PBE run on Ti2HfMoC4 (space group No. 10) finished: average volume per atom = 10.8 Å^3/atom
revPBE run on Fe4AsP (space group No. 99), +2.4% biaxial strain in the (001) plane finished: average DOS within approximately ±0.4 eV of the Fermi level = 0.959 states/eV per atom, largest atomic spin magnetic moment = 2.207 μ_B
PBEsol run on MgLa2TiO6 (space group P21/c), -0.8% uniaxial strain along [100] finished: calculated minimum direct band gap = 3.273 eV
r²SCAN run on SmMn2Si2 (space group I4/mmm), -1% biaxial strain in the (001) plane finished: net magnetization = 1.99 μB per atom
r²SCAN run on rutile TiO2 (space group P42/mnm) (remark: without LO-TO splitting) finished: top zone-centre optical mode = 812 cm-1; vs experiment: highest zone-centre phonon 826 cm⁻¹ (rutile, Raman)
rigid-ion Morse (force field) run on SnSiO4 (space group No. 119) finished: bulk modulus = 206 GPa
HSE06@PBE run on Na2TaNbO6 (space group No. 146) finished: calculated minimum direct band gap = 4.613 eV
LDA run on Sb2S3, sheet, +2% uniaxial strain in its plane, at right angles to a shortest lattice vector (remark: doubtful: the k-points may have missed a band edge, or a crossing of bands) finished: hole effective mass (harmonic mean over directions) = 1.745 m₀
SevenNet-0 (machine-learned potential) run on zinc-blende BP (space group F-43m) finished: arithmetic mean of the Voigt and Reuss shear moduli = 69.39 GPa, VRH Young's modulus = 185.0 GPa, stiffness matrix element C11 = 248.4 GPa, stiffness matrix element C12 = 153.0 GPa, stiffness matrix element C44 = 89.22 GPa, polycrystalline Poisson's ratio ν (Hill average) = 0.333; vs experiment: shear modulus 136 GPa, Young's modulus 324 GPa, C11 315 GPa (cubic, single crystal, 298 K), C12 100 GPa (zincblende, 298 K, Brillouin scattering), C44 160 GPa (293 K), Poisson's ratio 0.19
WC run on Ni3TlTe3 (space group P63/m) finished: calculated bandgap energy = 0.00 eV
PBE+U run on Li5FeSi2O8 (space group No. 5) finished: net magnetization = 0.31 μB per atom
WC run on PtMoTe4 (space group P-3m1) finished: calculated bandgap energy = 0.00 eV
PBEsol run on LaB2 (space group P6/mmm), +1.5% biaxial strain in the (11-20) plane (remark: doubtful) finished: strain energy = 5.224 meV atom⁻¹
r²SCAN run on MgS2 (space group No. 12) finished: bulk modulus = 64 GPa
SevenNet-0 (machine-learned potential) run on DyY2O4Cl (space group P4/mmm) finished: average volume per atom = 17.1 Å^3/atom
PBEsol run on Li2Ag4O3 (space group P-3m1) finished: average volume per atom = 12.5 Å^3/atom
BLYP run on HfZrO4 (space group P-4m2) finished: formation energy = -3.61 eV atom⁻¹
SCAN run on GaIn4P4As (space group R3m) finished: calculated minimum direct band gap = 0.369 eV
PBEsol run on Al2Cu (space group No. 164), +1% biaxial strain in the (0001) plane (remark: without LO-TO splitting) finished: top zone-centre optical mode = 342 cm-1
PBE run on ZrTiCo2Si4 (space group No. 6), +3% biaxial strain in the (100) plane, other dimensions held finished: average DOS within approximately ±0.2 eV of the Fermi level = 0.553 states/eV per atom
PBEsol run on Ga4PAsSb2 (space group No. 8), +1.6% biaxial strain in the (001) plane, other dimensions held finished: average nearest-neighbor distance = 2.486 Å, minimum first-shell distance around As = 2.482 Å, maximum distance from As to its first-shell neighbors = 2.506 Å
PBEsol run on WMoO6 (space group P4mm) (remark: doubtful) finished: lowest zone-centre optic mode frequency (negative when imaginary) = -410.2 cm-1
SevenNet-0 (machine-learned potential) run on CoNiGeSi (space group No. 31) finished: average volume per atom = 12.6 Å^3/atom
PBE run on CoNiGe2Si2 (space group R-3m) finished: average DOS within approximately ±0.2 eV of the Fermi level = 0.201 states/eV per atom
PET-OMAD-S (machine-learned potential) run on WMoSi4 (space group No. 12), +2% biaxial strain in the (001) plane finished: strain energy = 14.46 meV atom⁻¹, average in-plane normal stress (+ tensile, − compressive) = 8.533 GPa
GW (G₀W₀@PBE) run on Ga4Al2P5As (space group No. 8), +2% biaxial strain in the (001) plane, other dimensions held finished: calculated bandgap energy = 1.97 eV
r2SCAN+D3(BJ) run on Mo2SSe2Te (space group No. 11), +2.4% biaxial strain in the (001) plane, other dimensions held finished: hole effective mass (harmonic mean over directions) = 0.961 m₀, strain energy = 15.21 meV atom⁻¹, average in-plane normal stress (+ tensile, − compressive) = 4.680 GPa
r2SCAN+rVV10 run on Ru3Pt (space group No. 221), on the lattice of Fe3Pt finished: average DOS within approximately ±0.2 eV of the Fermi level = 0.879 states/eV per atom, average Fermi velocity = 6.603 10⁵ m/s
WC+SOC run on YTiSi (space group P4/nmm) finished: average DOS within approximately ±0.2 eV of the Fermi level = 1.071 states/eV per atom
PBEsol run on Li3N (space group P6/mmm), -0.5% uniaxial strain along [0001] finished: calculated bandgap energy = 1.11 eV; vs experiment: unstrained Li3N (hexagonal alpha-Li3N, P6/mmm): band gap 2.18 eV (single crystal, optical measurement)
r2SCAN+D3(BJ) run on WZrS3Se (space group P3m1) finished: average volume per atom = 20.7 Å^3/atom
PBEsol run on HfGe2SiO8 (space group Cmmm), +3.6% uniaxial strain along [010] finished: uniaxial stress (+ tensile, − compressive) = 14.58 GPa